Simulation summary

PbBr2 (space group P63mc) by HSE06@PBE -> theoretical minimum direct energy gap 3.307 eV [measured: PbBr2 (Pnma): band gap 4.1 eV (8 K, two-photon excitation spectroscopy)]